TaNb3AsBi3 (Pmm2)
functional: PET-OMat-S (machine-learned potential)
wavenumber of the lowest-lying optical phonon at the Brillouin zone centre (negative if imaginary): 40.39 1/cm

1T-TiSe2 (P-3m1)
functional: r2SCAN+D3(BJ)
a-axis lattice constant: 3.527 Å
unit-cell edge length c: 6.068 Å
density ρ: 5.229 g/cm³
mean nearest-neighbour distance: 2.545 Å
average distance between Se and its 3 nearest neighbours: 2.545 Å
experimental value: a = 3.539, c = 6.008 Å (1T high-temperature phase, single crystal, 300 K, synchrotron single-crystal XRD), density 5.26 g/cm³ (hexagonal)

cubic CaSiO3 perovskite (Pm-3m, No. 221)
functional: LDA
wavenumber of the lowest-lying optical phonon at the Brillouin zone centre (negative if imaginary): 226.8 1/cm
ε_∞ (isotropic average): 3.808
isotropically averaged refractive index n(λ → ∞): 1.951
birefringence Δn (n_e − n_o): 0.000
experimental value: CaSiO3 (wollastonite, P-1): refractive index 1.627 (at 589 nm, mean over optical directions), size of the birefringence 0.014 (single crystal, at 589 nm)

Ca3Fe2O5 (Immm)
functional: HSE06
enthalpy of formation: -2.37 eV/atom

AuAl (P-6m2, No. 187)
functional: HSE06
wavenumber of the lowest-lying optical phonon at the Brillouin zone centre (negative if imaginary): 186.5 1/cm

ScNi4In (Cmmm)
functional: optB86b-vdW
density of electronic states g(E) within roughly 0.2 eV on either side of the Fermi level: 0.775 states/eV per atom

Li2InAlSe4 (I-4)
functional: DD-RSH-CAM
computed E_gap: 3.83 eV

ScY2AlO6 (C2/m, No. 12)
functional: r2SCAN+D3(BJ)-ATM
electron band mass: 0.98 mₑ

Ti3TaIn2 (P-3m1, No. 164)
functional: r2SCAN
computed E_gap: 0.00 eV

Bi4O4TeS (Cmmm)
functional: OFR2
m_h* (harmonic average over directions): 0.491 mₑ

NaTaOCl4 (C2, No. 5)
functional: HSE06+D3(BJ)
electron band mass: 1.08 mₑ

B2AsSb (P-4m2, No. 115), sheared by +4.5% between the [100] and [001] axes
functional: WC
energy relative to the unstrained structure: 11.68 meV atom⁻¹
shear stress component: 5.159 GPa

SrAg4P2 (R-3m, No. 166)
functional: PBEsol
elastic constant C33: 104.2 GPa
elastic constant C44: 25.76 GPa
Poisson's ratio (Hill): 0.356
polycrystalline P-wave velocity: 3.919 km/s
transverse sound velocity v_t of the polycrystalline aggregate: 1.853 km/s
Debye characteristic temperature from elastic data: 232.5 K

LiTaSe2 (P-6m2, No. 187)
functional: GW (G0W0 from HSE06)
computed E_gap: 1.03 eV

GaAl6P4As3 (R3m)
functional: PBEsol
electron band mass: 0.32 mₑ

ScRh3 (Pm-3m, No. 221), lattice fixed to that of TaRh3
functional: PBEsol
wavenumber of the lowest-lying optical phonon at the Brillouin zone centre (negative if imaginary): 162.3 1/cm

BaCo2Sb2 (I4/mmm)
functional: PBEsol+SOC
total magnetic moment per atom: 0.35 Bohr magnetons per atom

GaN (R3m), at 5 GPa
functional: CAM-B3LYP
atomic volume: 11.1 Å3/atom
experimental value: GaN (P63mc) at ambient pressure: volume 11.52 Å³/atom (diffraction)

SrCa5P3At3 (Cm, No. 8), P = 4.5 GPa
functional: HSE06
computed direct band gap: 2.534 eV

TiV2 (I4/mmm, No. 139)
functional: PBEsol+DMFT
highest long-lived on-site d-electron moment in the paramagnetic (PM) phase: 0.321 Bohr magnetons
instantaneous d-shell moment (maximum over sites): 1.938 Bohr magnetons
quasiparticle mass enhancement: 1.315

Ba2IrZnN (P4/mmm), +2% uniaxial strain along [110]
functional: r2SCAN
wavenumber of the lowest-lying optical phonon at the Brillouin zone centre (negative if imaginary): 26.73 1/cm

hcp Hf, -1% biaxial strain parallel to (10-10)
functional: HSE06
atomic volume: 22.5 Å3/atom
experimental value: unstrained Hf (P63/mmc): volume 22.35 Å³/atom (diffraction)

In3Al2P3As2 (R3m, No. 160), P = 6 GPa
functional: PET-MAD-S 1.6 (machine-learned potential)
wavenumber of the lowest-lying optical phonon at the Brillouin zone centre (negative if imaginary): 32.63 1/cm

monoclinic HfO2, sheared by +2.25% between the [001] and [010] axes
functional: GW (G0W0 from r2SCAN)
computed E_gap: 5.84 eV
experimental value: unstrained HfO2 (monoclinic, P21/c): band gap 5.8 eV

Ga3BNAs3 (Amm2)
functional: vdW-DF2
atomic volume: 19.4 Å3/atom

Ca2LaS3 (P-3m1)
functional: HSE06
K_0: 67 GPa

Cs2Rb2OAt2 (I4/mmm, No. 139)
functional: r2SCAN
remark: without LO-TO splitting
top zone-centre optical mode: 247 1/cm

InGa2Bi3 (I-4m2)
functional: PET-OMAD-S (machine-learned potential)
K_0: 38 GPa

PdPtAuCu2 (Cm)
functional: BEEF-vdW
enthalpy of formation: -0.09 eV/atom

LuTaO4 (I4_1/a, No. 88)
functional: SevenNet-0+D3(BJ) (machine-learned potential)
atomic volume: 11.8 Å3/atom
experimental value: LuTaO4 (P2/c): volume 11.92 Å³/atom (diffraction)

InAuNiSn (P3m1)
functional: PBEsol+DMFT
highest long-lived on-site d-electron moment in the paramagnetic (PM) phase: 0.055 Bohr magnetons
instantaneous d-shell moment (maximum over sites): 0.959 Bohr magnetons
quasiparticle mass enhancement: 1.128

SrRh2B2N (I4/mmm, No. 139), P = 5 GPa
functional: r2SCAN
a-axis lattice constant: 3.817 Å
unit-cell edge length c: 10.07 Å
density ρ: 7.446 g/cm³
mean nearest-neighbour distance: 1.896 Å